Computed values

| compound | space group | system | experiment | theory | remark | result |
|---|---|---|---|---|---|---|
| tetragonal ordered BaHf$_{0.5}$Zr$_{0.5}$O$_{3}$ | P4/mmm | - | - | DFT-LDA | doubtful: it includes the strain energy of another functional's geometry | energy of formation -3.69 eV per atom |
| hexagonal Li$_{8}$TiO$_{6}$ | P6$_{3}$cm | - | - | DFT (PBEsol) | - | theoretical smallest direct gap 4.407 eV |
| monoclinic ordered InSe$_{0.875}$S$_{0.125}$ | Pm | - | - | rev-vdW-DF2 | - | energy of formation -0.50 eV per atom |
| monoclinic MnFe$_{3}$Ni$_{4}$ | P2/m | (001) in-plane biaxial strain of +1.5% | - | AM05 | - | net moment 1.52 μB per atom |
| orthorhombic ordered In$_{0.25}$Ga$_{0.25}$Al$_{0.5}$Sb | Pmm2 | - | - | DFT (PBEsol) | - | lattice constant a 4.415 Å; lattice constant b 8.845 Å; lattice constant c 6.216 Å; density 4.963 g/cm³; mean distance to the nearest neighbour 2.676 Å; shortest distance from Sb to its first shell of neighbours 2.644 Å |
| tetragonal Sr$_{4}$MgTi$_{3}$O$_{10}$ | I4/mmm | - | - | MACE-MPA-0 (machine-learned potential) | - | energy relative to the Cm structure 111.5 meV/atom |
| 1T-SnSe$_{2}$ | - | (0001) in-plane biaxial strain of +2.4% | - | r2SCAN+rVV10 | without LO-TO splitting | top optical phonon 239 cm⁻¹ |
| trigonal ordered Ga$_{0.5}$Al$_{0.5}$N | P3m1 | (0001)-plane biaxial strain: -3.6%, cell clamped out of plane | - | DFT (PBE) | - | mean electron mass 0.27 electron masses |
| trigonal Ni$_{2}$In$_{3}$ | P-3m1 | - | volume 17.65 Å³/atom (diffraction) | PET-OMat-S (machine-learned potential) | - | volume 18.2 Å³ per atom |
| orthorhombic Ta$_{2}$O$_{5}$ | Cmmm | - | - | GLLB-SC | doubtful | mean electron mass 0.54 electron masses |
| rhombohedral KLaO$_{2}$ | R-3m | (10-10) in-plane biaxial strain of +1.2% | - | DFT (PBEsol) | doubtful | mean electron mass 0.80 electron masses |
| W3MoSe8 | Imm2 | -4.5% biaxial strain in the (010) plane, other dimensions held | - | PBE+D3(BJ) | doubtful | mean electron mass 0.34 electron masses |
| rhombohedral Fe$_{3}$In$_{2}$ | R-3m | (0001) in-plane biaxial strain of +0.5% | - | DFT (PBEsol) | - | theoretical band gap 0.00 eV |
| trigonal Cd$_{3}$Pb$_{3}$S$_{5}$Se | P3m1 | - | - | DFT (PBEsol) | - | theoretical band gap 0.52 eV |
| GeSb$_{2}$Te$_{4}$ | - | 2D slab, in-plane uniaxial ε = +1%, ⊥ shortest lattice translation | - | DFT-LDA | - | energy relative to the unstrained cell 0.512 meV/atom; uniaxial stress, positive in tension 0.927 N/m |
| monoclinic ordered NiSi$_{0.125}$Ge$_{0.875}$ | Pm | - | - | DFT-LDA | - | theoretical band gap 0.00 eV |